{"compound": "TiGeO4", "space_group": "Pmmm", "method": "r2SCAN", "calculated band gap [eV]": 1.90}
{"compound": "AlIBr4Cl4", "space_group": "P1", "method": "rev-vdW-DF2", "calculated band gap [eV]": 1.53}
{"compound": "silver gallium telluride (AgGaTe2)", "space_group": "P-4m2", "method": "HSE06", "calculated band gap [eV]": 0.51, "measured": "AgGaTe2 (chalcopyrite, I-42d): band gap = 1.32 eV (298 K, direct)"}
{"compound": "Cs2AgBiCl6", "space_group": "P-3m1", "method": "HSE06", "calculated band gap [eV]": 4.23, "measured": "Cs2AgBiCl6 (cubic double perovskite, Fm-3m): band gap = 2.77 eV (powder, optical absorption)"}